First-principles data

## tetragonal Ag-Mg-Tl compound Ag4Mg5Tl in P4/mmm, #123, ε_biax = +1.5% in the (001) plane
r2SCAN results
length of lattice vector a: 3.340 Å
unit-cell parameter c: 17.49 Å
D_calc: 6.447 g/cc
average nearest-neighbor distance ⟨dNN⟩: 2.906 Å
shortest Mg nearest-neighbour distance: 2.867 Å
maximum first-shell bond length around magnesium: 3.340 Å

## orthorhombic ordered SnS0.75Se0.25 in Amm2, #38
r2SCAN+rVV10 results
length of lattice vector a: 8.226 Å
lattice constant b: 4.115 Å
unit-cell parameter c: 11.63 Å
D_calc: 5.481 g/cc
average nearest-neighbor distance ⟨dNN⟩: 2.607 Å
shortest Se nearest-neighbour distance: 2.701 Å

## tetragonal strontium magnesium indium germanide SrMg2InGe in I4mm, #107, 3 GPa
r2SCAN results
length of lattice vector a: 4.480 Å
unit-cell parameter c: 11.95 Å
D_calc: 4.483 g/cc
average nearest-neighbor distance ⟨dNN⟩: 2.833 Å
shortest Mg nearest-neighbour distance: 2.724 Å
maximum first-shell bond length around magnesium: 3.168 Å

## tetragonal Zr-V compound Zr4V5 in I4/mmm, #139, non-spin-polarized
PBEsol results
length of lattice vector a: 9.865 Å
unit-cell parameter c: 3.120 Å
D_calc: 6.776 g/cc
average nearest-neighbor distance ⟨dNN⟩: 2.647 Å

## trigonal Hf3SnS5Se3 in P3m1, #156
r2SCAN+rVV10 results
length of lattice vector a: 3.689 Å
unit-cell parameter c: 24.11 Å
D_calc: 6.146 g/cc
average nearest-neighbor distance ⟨dNN⟩: 2.590 Å

## trigonal Hg4Zn2S3Te3 in P3m1, #156
r2SCAN results
length of lattice vector a: 4.315 Å
unit-cell parameter c: 21.11 Å
D_calc: 6.889 g/cc
average nearest-neighbor distance ⟨dNN⟩: 2.521 Å
shortest S nearest-neighbour distance: 2.311 Å
maximum first-shell bond length around sulfur: 2.631 Å

## La2WO6 in Pmn21
r2SCAN results
length of lattice vector a: 16.58 Å
lattice constant b: 8.889 Å
unit-cell parameter c: 5.529 Å
D_calc: 6.818 g/cc
average nearest-neighbor distance ⟨dNN⟩: 2.025 Å
shortest O nearest-neighbour distance: 1.771 Å
experiment: a = 16.555, b = 8.886, c = 5.521 Å (298 K, diffraction, on the paper's own axes)

## NdRh6Ge4 in P-6m2, at 12 GPa
r2SCAN results
length of lattice vector a: 7.037 Å
unit-cell parameter c: 3.792 Å
D_calc: 10.74 g/cc
average nearest-neighbor distance ⟨dNN⟩: 2.490 Å
shortest Ge nearest-neighbour distance: 2.431 Å
maximum first-shell bond length around germanium: 2.503 Å
experiment: NdRh6Ge4 (P-6m2) at ambient pressure: a = 7.144 Å (single crystal, single-crystal X-ray diffraction)

## hexagonal manganese sulfide MnS2 in P63mc, #186, ε_biax = -2.4% in the (0001) plane
rev-vdW-DF2 results
length of lattice vector a: 3.219 Å
unit-cell parameter c: 11.50 Å
D_calc: 3.831 g/cc
average nearest-neighbor distance ⟨dNN⟩: 2.309 Å
shortest Mn nearest-neighbour distance: 2.307 Å
maximum first-shell bond length around manganese: 2.312 Å
experiment: unstrained MnS2 (hauerite, Pa-3): density 3.47 g/cm³ (natural mineral, specific gravity, 2.62% Fe)

## orthorhombic Mo-Ni-Ag-Al compound MoNiAg2Al6 in Amm2, #38, 3 GPa
r2SCAN results
length of lattice vector a: 4.442 Å
lattice constant b: 4.414 Å
unit-cell parameter c: 14.86 Å
D_calc: 6.067 g/cc
average nearest-neighbor distance ⟨dNN⟩: 2.576 Å
shortest Ni nearest-neighbour distance: 2.442 Å

## tetragonal Pu2SOF2 in P-4m2, #115, ordered, space group P-4m2, 33% unlike pairs
PBEsol results
length of lattice vector a: 4.172 Å
unit-cell parameter c: 5.844 Å
D_calc: 9.374 g/cc
average nearest-neighbor distance ⟨dNN⟩: 2.535 Å

## monoclinic iron cobalt germanide FeCo2Ge4 in C2/m, #12, ε_biax = +0.8% in the (001) plane
PBEsol results
length of lattice vector a: 12.21 Å
lattice constant b: 3.025 Å
unit-cell parameter c: 5.979 Å
D_calc: 7.684 g/cc
average nearest-neighbor distance ⟨dNN⟩: 2.290 Å
shortest Ge nearest-neighbour distance: 2.252 Å

## Y3Rh2ZnAu2 in Ama2
r2SCAN results
length of lattice vector a: 7.500 Å
lattice constant b: 12.27 Å
unit-cell parameter c: 7.159 Å
D_calc: 9.400 g/cc
average nearest-neighbor distance ⟨dNN⟩: 2.733 Å
shortest Au nearest-neighbour distance: 2.749 Å

## VMoP2 in P63/mmc
r2SCAN results
length of lattice vector a: 3.185 Å
unit-cell parameter c: 12.60 Å
D_calc: 6.268 g/cc
average nearest-neighbor distance ⟨dNN⟩: 2.407 Å

## TlSe-type InGaSe2 in I4/mcm, +2.4% uniaxial strain along [110]
r2SCAN results
length of lattice vector a: 8.182 Å
unit-cell parameter c: 6.313 Å
D_calc: 5.385 g/cc
average nearest-neighbor distance ⟨dNN⟩: 2.613 Å
shortest In nearest-neighbour distance: 3.157 Å
maximum first-shell bond length around indium: 3.482 Å
experiment: unstrained InGaSe2 (I4/mcm): a = 8.051, c = 6.317 Å (X-ray diffraction)

## Ba2MgAgAl4 in C2/m, +1.6% uniaxial strain along [010]
r2SCAN results
length of lattice vector a: 12.74 Å
lattice constant b: 4.610 Å
unit-cell parameter c: 8.013 Å
D_calc: 3.721 g/cc
average nearest-neighbor distance ⟨dNN⟩: 2.919 Å
average lateral strain: -0.472 %

## rhombohedral ordered Cd0.4Zn0.6S0.6Se0.4 in R3m, #160, uniaxial strain ∥ [0001]: +0.8%
PBEsol results
length of lattice vector a: 3.984 Å
unit-cell parameter c: 49.65 Å
D_calc: 4.927 g/cc
average nearest-neighbor distance ⟨dNN⟩: 2.396 Å
shortest Zn nearest-neighbour distance: 2.315 Å
maximum first-shell bond length around zinc: 2.448 Å

## orthorhombic BSe in Fmm2, #42
r2SCAN+rVV10 results
length of lattice vector a: 3.241 Å
lattice constant b: 14.53 Å
unit-cell parameter c: 5.605 Å
D_calc: 4.518 g/cc
average nearest-neighbor distance ⟨dNN⟩: 1.900 Å

## triclinic C4H5N3O2 in P1, #1, uniaxial strain ∥ [010]: +2%
HSE06+D3 results
length of lattice vector a: 3.964 Å
lattice constant b: 5.804 Å
unit-cell parameter c: 6.119 Å
D_calc: 1.555 g/cc
average nearest-neighbor distance ⟨dNN⟩: 1.169 Å
shortest C nearest-neighbour distance: 1.079 Å
experiment: C4H5N3O2 (P1): a = 3.898, b = 5.723, c = 6.267 Å (single crystal, 104.8 K, single-crystal X-ray diffraction, on the paper's own axes)

## ScMnGe in Pnma
PBEsol results
length of lattice vector a: 6.653 Å
lattice constant b: 3.737 Å
unit-cell parameter c: 7.666 Å
D_calc: 6.012 g/cc
average nearest-neighbor distance ⟨dNN⟩: 2.558 Å

## ZrMnPt2 in Pmmm, -0.5% biaxial strain in the (001) plane
PBEsol results
remark: not the ground state
length of lattice vector a: 3.937 Å
lattice constant b: 3.943 Å
unit-cell parameter c: 3.953 Å
D_calc: 14.51 g/cc
average nearest-neighbor distance ⟨dNN⟩: 2.786 Å
shortest Zr nearest-neighbour distance: 2.786 Å

## monoclinic BaNa2GeSSe3 in Cm, #8
HSE06 results
length of lattice vector a: 8.064 Å
lattice constant b: 10.80 Å
unit-cell parameter c: 6.428 Å
D_calc: 3.966 g/cc
average nearest-neighbor distance ⟨dNN⟩: 2.528 Å
β angle of the conventional unit cell: 128.3 degrees

## triclinic C4N5S3 in P-1, #2, 3 GPa
r2SCAN+D3(BJ) results
length of lattice vector a: 3.965 Å
lattice constant b: 8.116 Å
unit-cell parameter c: 9.547 Å
D_calc: 2.471 g/cc
average nearest-neighbor distance ⟨dNN⟩: 1.425 Å
shortest S nearest-neighbour distance: 1.615 Å
experiment: C4N5S3 (P-1): a = 4.446, b = 8.407, c = 9.671 Å (single crystal, 293 K, single-crystal X-ray diffraction, on the paper's own axes)

## Ag2GeS3 in Cmc21, +0.8% biaxial strain in the (100) plane
HSE06 results
length of lattice vector a: 11.83 Å
lattice constant b: 7.113 Å
unit-cell parameter c: 6.491 Å
D_calc: 4.675 g/cc
average nearest-neighbor distance ⟨dNN⟩: 2.314 Å
shortest Ge nearest-neighbour distance: 2.171 Å
experiment: Ag2GeS3 (Cmc21): a = 11.79, b = 7.075, c = 6.342 Å (powder XRD refinement, on the paper's own axes); unstrained Ag2GeS3 (orthorhombic, Cmc21): density 4.82 g/cm³ (experimental)

## rhombohedral lead strontium telluride Pb4SrTe5 in R-3m, #166, ε_biax = +0.8% in the (0001) plane
r2SCAN results
length of lattice vector a: 4.687 Å
unit-cell parameter c: 56.55 Å
D_calc: 7.197 g/cc
average nearest-neighbor distance ⟨dNN⟩: 3.292 Å
shortest Sr nearest-neighbour distance: 3.343 Å
maximum first-shell bond length around strontium: 3.343 Å

## orthorhombic In5AlP5Sb in Pmm2, #25, uniaxial strain ∥ [100]: -1%
r2SCAN results
length of lattice vector a: 4.156 Å
lattice constant b: 4.199 Å
unit-cell parameter c: 17.89 Å
D_calc: 4.669 g/cc
average nearest-neighbor distance ⟨dNN⟩: 2.540 Å
shortest Al nearest-neighbour distance: 2.418 Å

## Ag4Sn in C2/m, +3.6% biaxial strain in the (100) plane
r2SCAN results
length of lattice vector a: 9.430 Å
lattice constant b: 4.406 Å
unit-cell parameter c: 6.776 Å
D_calc: 9.762 g/cc
average nearest-neighbor distance ⟨dNN⟩: 2.876 Å
shortest Ag nearest-neighbour distance: 2.868 Å
experiment: unstrained Ag4Sn (Mg type (hP2), P63/mmc): density 10 g/cm³

## orthorhombic Ta-W compound Ta7W in Cmmm, #65, uniaxial strain ∥ [100]: +1%
r2SCAN results
length of lattice vector a: 6.644 Å
lattice constant b: 13.13 Å
unit-cell parameter c: 3.273 Å
D_calc: 16.88 g/cc
average nearest-neighbor distance ⟨dNN⟩: 2.828 Å
shortest W nearest-neighbour distance: 2.806 Å

## L12 FePd3 in Pm-3m, #221, spin-polarized, FM
r2SCAN results
length of lattice vector a: 3.863 Å
D_calc: 10.81 g/cc
average nearest-neighbor distance ⟨dNN⟩: 2.731 Å
experiment: FePd3 (AuCu3 type, Pm-3m): a = 3.854 Å (296 K, partially ordered, 12% Pd on Fe sites, X-ray powder diffraction)

## orthorhombic Sr-Pd-Ag compound Sr2Pd3Ag4 in Fmmm, #69
PBEsol results
length of lattice vector a: 5.400 Å
lattice constant b: 9.497 Å
unit-cell parameter c: 13.83 Å
D_calc: 8.673 g/cc
average nearest-neighbor distance ⟨dNN⟩: 2.831 Å

## orthorhombic iron cobalt nickel germanide Fe2CoNiGe8 in Immm, #71
PBEsol results
length of lattice vector a: 6.081 Å
lattice constant b: 8.053 Å
unit-cell parameter c: 8.054 Å
D_calc: 6.823 g/cc
average nearest-neighbor distance ⟨dNN⟩: 2.281 Å

## monoclinic nickel silver tin antimonide Ni3AgSn2Sb in Cm, #8, ε_biax = +3% in the (100) plane
r2SCAN results
length of lattice vector a: 11.73 Å
lattice constant b: 4.247 Å
unit-cell parameter c: 5.205 Å
D_calc: 8.638 g/cc
average nearest-neighbor distance ⟨dNN⟩: 2.555 Å
shortest Ni nearest-neighbour distance: 2.509 Å